Experimentally, InSe (layered, R3m) has an electron affinity of 4.45 eV (few layers). According to PBE+D3(BJ), a free-standing 2D crystal of epsilon-InSe (#187) (1-layer) has an electron affinity of 4.37 eV.